DFT results

Measurements on NbN (hexagonal epsilon, P63/mmc) find a shear modulus of 201 GPa (ceramic, 300 K, ultrasonic measurements). Measurements on NbN (hexagonal) find a Young's modulus of 480 GPa. We ran PET-MAD-S 1.6 (machine-learned potential) on δ′-niobium nitride (P63/mmc before relaxation) and found that its Hill shear modulus is 180.2 GPa, its Young's modulus (Voigt–Reuss–Hill average) is 431.9 GPa, its stiffness matrix element C11 is 480.4 GPa, its stiffness matrix element C12 is 168.6 GPa, its stiffness matrix element C13 is 64.70 GPa and its stiffness matrix element C33 is 589.6 GPa.
We ran DFT (PBE) on CdZnSSe in #156 (-1% (0001) biaxial strain) and found that its lowest optical phonon frequency at Γ (imaginary shown as negative) is 46.29 cm⁻¹.
We ran r2SCAN meta-GGA on TaCrN2 in #44 and found that its density of electronic states g(E) within roughly 0.2 eV on either side of the Fermi level is 0.526 states/eV per atom and its Fermi-surface average of v_F is 2.722 10⁵ m/s.
We ran HSE06@PBE on CsNbO3 (cesium niobate) in #38 and found that its computed E_gap is 5.58 eV.
We ran PET-OMat-S (machine-learned potential) on TaNb3As2P2 in #8 (uniaxial ε_[010] = -2.4%, ε_⊥ = 0) and found that its lowest optical phonon frequency at Γ (imaginary shown as negative) is 121.3 cm⁻¹.
When Hf3PtS8 in #10 is calculated with WC (remark: doubtful: it includes the strain energy of another functional's geometry), the ΔH_f is -1.37 eV atom⁻¹.
When CoPtPd2Si4 in #6 (uniaxial ε_[001] = +1.5%, ε_⊥ = 0) is calculated with WC, the computed E_gap is 0.00 eV.
When YN (yttrium nitride) in #225 (lattice fixed to that of LuN) is calculated with DFT (PBEsol) (remark: without LO-TO splitting), the highest phonon wavenumber at q = 0 (without LO–TO splitting) is 246 cm⁻¹.
When Co (P63/mmc) is measured, the longitudinal speed of sound is 5.88 km/s (293 K), the transverse speed of sound is 3.04 km/s (polycrystal) and the Debye temperature is 385 K (moderate-temperature value). When Co (cobalt) in #227 is calculated with PET-OMat-S (machine-learned potential), the speed of sound (longitudinal, polycrystalline) is 5.674 km s⁻¹, the transverse acoustic velocity v_T in polycrystalline form is 3.006 km s⁻¹ and the Θ_D (elastic) is 444.4 K.
We ran MEAM (force field) on Fe2Co3Ni3 in P-4m2 and found that its Hill shear modulus is 84.12 GPa, its Young's modulus (Voigt–Reuss–Hill average) is 221.4 GPa, its stiffness matrix element C11 is 280.1 GPa, its stiffness matrix element C12 is 163.7 GPa, its stiffness matrix element C13 is 158.9 GPa and its stiffness matrix element C33 is 278.9 GPa.
When InAl2N3 in #36 (under uniaxial strain of +1.5% in the [001] direction) is calculated with r2SCAN+rVV10, the reciprocal of the direction-averaged inverse hole effective mass is 0.740 m_e.
When Al2Cu in #164 (+2% (0001) biaxial strain) is calculated with DFT (PBE) (remark: doubtful), the Fermi-surface average of v_F is 9.927 10⁵ m/s.
When AuNi3Sn4 in #10 is calculated with SevenNet-l3i5 (machine-learned potential) (remark: without LO-TO splitting), the highest phonon wavenumber at q = 0 (without LO–TO splitting) is 235 cm⁻¹.
When LiInS2 (lithium thioindate) in #156 is calculated with SevenNet-l3i5 (machine-learned potential), the ΔH_f is -0.68 eV atom⁻¹.
When ScPbSbBr2 in #187 is calculated with LAK, the reciprocal of the direction-averaged inverse hole effective mass is 2.127 m_e.
When TiWAl6 in #123 (-1.6% (001) biaxial strain) is calculated with EAM (force field) (remark: doubtful: it relaxed to a cell whose proportions differ from the given one's by over 8%; without LO-TO splitting), the highest phonon wavenumber at q = 0 (without LO–TO splitting) is 292 cm⁻¹.
In experiments on unstrained SrNbO3 (Pnma), the volume is 13.07 Å³/atom (diffraction). When cubic perovskite SrNbO3 (under uniaxial strain of -0.5% in the [110] direction) is calculated with DFT-LDA, the mean atomic volume is 12.7 Å³ per atom.
When SbB5N6 in #38 is calculated with PET-OMat-S+D3(BJ) (machine-learned potential), the ΔH_f is -0.55 eV atom⁻¹.
We ran r2SCAN meta-GGA on Au5Ga in R32 and found that its density of electronic states g(E) within roughly 0.2 eV on either side of the Fermi level is 0.309 states/eV per atom.
We ran PBE+D3(BJ) on ordered Ga0.5Al0.5P in #156 (P3m1 ordered phase, 12% dissimilar pairs) (remark: doubtful: it includes the strain energy of another functional's geometry) and found that its ΔH_f is -0.53 eV atom⁻¹.
We ran PET-OMat-S (machine-learned potential) on PbSi5C4Ge2 in #25 and found that its ΔH_f is 0.41 eV atom⁻¹.
Measurements on CaF2 (Fm-3m) find a highest zone-centre phonon of 320 cm⁻¹ (fluorite, Raman spectroscopy). We ran DFT (PBEsol) on CaF2 in Fm-3m (remark: without LO-TO splitting) and found that its highest phonon wavenumber at q = 0 (without LO–TO splitting) is 319 cm⁻¹.
Experiment gives TiC (Fm-3m) a shear modulus of 182 GPa (cubic, 293 K, polycrystal average from single-crystal data), a Young's modulus of 450 GPa (fibre), a C11 of 512 GPa (single crystal) and a C12 of 113 GPa (NaCl structure). We ran revPBE on rock-salt TiC in Fm-3m and found that its density of electronic states g(E) within roughly 0.2 eV on either side of the Fermi level is 0.150 states/eV per atom, its Fermi-surface average of v_F is 5.718 10⁵ m/s, its Hill shear modulus is 176.5 GPa, its Young's modulus (Voigt–Reuss–Hill average) is 425.6 GPa, its stiffness matrix element C11 is 489.9 GPa and its stiffness matrix element C12 is 116.4 GPa.
We ran r2SCAN meta-GGA on cubic Laves phase SrPd2 in #227 and found that its density of electronic states g(E) within roughly 0.2 eV on either side of the Fermi level is 0.381 states/eV per atom.
In the lab, unstrained Si (Fd-3m) shows a volume of 20.02 Å³/atom (298 K, diffraction). When 4H-silicon in #194 (+1% (11-20) biaxial strain) is calculated with modified Tersoff (force field), the mean atomic volume is 20.3 Å³ per atom.
We ran r2SCAN meta-GGA on double perovskite strontium magnesium tungstate in #87 (-1% (001) biaxial strain) and found that its lowest optical phonon frequency at Γ (imaginary shown as negative) is 65.24 cm⁻¹, its average high-frequency dielectric constant is 4.062, its polarization-averaged long-wavelength refractive index is 2.015 and its double refraction (n_e − n_o) is 0.014.
When an ultrathin sheet of NbPtS4 (both in-plane lattice constants changed by +1.2%) is calculated with DFT (PBEsol) (remark: doubtful: the average over energy may be far from the value at the Fermi level itself, and can even change the other way), the density of electronic states g(E) within roughly 0.2 eV on either side of the Fermi level is 0.584 states/eV per atom.
When Hf2Sn2SeS7 in #1 (+1.5% (001) biaxial strain) is calculated with DFT (PBEsol), the strain energy is 3.688 meV/atom and the average in-plane stress (σ_xx + σ_yy)/2 (tensile > 0) is 1.992 GPa.
When ordered W0.5Mo0.5N in #44 (under uniaxial strain of -2% in the [100] direction) is calculated with DFT (PBE), the mean atomic volume is 10.2 Å³ per atom.
Experiment gives SrZrO3 (Pnma) at ambient pressure a volume of 13.79 Å³/atom (diffraction). We ran DFT (PBEsol) on cubic SrZrO3 in Pm-3m (at 3 GPa) and found that its mean atomic volume is 13.9 Å³ per atom.
Experiment gives unstrained Fe (Im-3m) a volume of 11.64 Å³/atom (10 K, diffraction). We ran EAM (force field) on Fe (iron) in #229 (+1.6% (001) biaxial strain) and found that its mean atomic volume is 11.8 Å³ per atom.
We ran PBE+U on K2NaFe2F7 in #68 and found that its maximum local spin moment is 3.770 μB.